Calculated properties

* ordered TlOCl<sub>0.5</sub>I<sub>0.5</sub> in Pmm2, biaxially strained by +3.6% in the (001) plane: r2SCAN+D3(BJ) strain energy per atom 20.29 meV per atom, average of the two in-plane principal stresses (tension taken as positive) 3.752 GPa
* YCuOTe in P4/nmm: CAM-B3LYP calculated minimum vertical band gap 5.618 eV
* K<sub>2</sub>NaGaI<sub>4</sub> in P2/m: r²SCAN electron effective mass 0.54 m_0
* ilmenite-type MgGeO3 in R-3: HSE06 calculated energy gap 5.92 eV; vs observed: MgGeO3 (Pbca): optical gap 5.68 eV (polycrystal, 295 K, diffuse reflectance)
* MoSTe in C2/m: PBEsol+SOC calculated energy gap 0.00 eV
* NaZnP in P-6m2: MS1 harmonic average of the effective mass of holes over crystal directions 0.268 m_0
* CsHgInF6 in P312: PBEsol electron effective mass 0.72 m_0
* γ-magnesium orthosilicate, uniaxial strain ε = +3% along [111]: PBEsol volume per atom 9.6 Å^3/atom; vs observed: unstrained Mg2SiO4 (Fd-3m): volume 9.36 Å³/atom (diffraction)
* EuPdZnAl2 in Fmm2: r²SCAN electronic density of states near the Fermi level (within about 0.4 eV) 1.494 states/eV per atom, spin polarisation of the electronic states near the Fermi level 66.85 %, ω<sub>max</sub>(Γ) of the simulation cell 315.7 cm^-1, largest local spin magnetic moment μ<sub>spin</sub> 6.795 μB
* Mn<sub>2</sub>CSb in P6<sub>3</sub>/mmc: r²SCAN (remark: without LO-TO splitting) highest Γ-point phonon frequency 552 cm^-1
* AgCd<sub>2</sub>GaS<sub>4</sub> in I-42m: PBEsol (remark: doubtful) total (electronic + ionic) dielectric constant 10.1
* ordered Pt<sub>4</sub>NiZn<sub>0.5</sub>Hg<sub>0.5</sub> in I4/mmm: PBEsol+SOC magnetic moment per atom 0.19 μ_B/atom